* W$_2$Co$_3$Ir [R$\bar{3}$m]: PET-OMat-S (machine-learned potential) energy of formation 0.0 eV/atom
* Pt$_{12}$Pd$_2$Au [C2/m]: SevenNet-l3i5 (machine-learned potential) energy of formation 0.0 eV/atom
* CoCuAl$_2$ [Pmn2$_1$]: PBE (remark: doubtful: it includes the strain energy of another functional's geometry) energy of formation -0.3 eV/atom
* CaAg [Cmcm]: LDA energy of formation -0.3 eV/atom; vs measured: formation enthalpy = -56 kJ/mol, or -0.29 eV per atom (by solution calorimetry)
* HfPtSe$_3$Te [Pm]: PET-MAD-S 1.6 (machine-learned potential) (remark: doubtful: it includes the strain energy of another functional's geometry) energy of formation -0.8 eV/atom
* CrSn$_2$ [P6$_4$22]: SevenNet-0 (machine-learned potential) energy of formation 0.3 eV/atom
* Ni$_2$Al$_5$ [C2/m]: LDA (remark: doubtful: it includes the strain energy of another functional's geometry) energy of formation -0.3 eV/atom
* Mg3Zn3S2Se3Te [Pm]: MACE-MPA-0 (machine-learned potential) energy of formation -0.9 eV/atom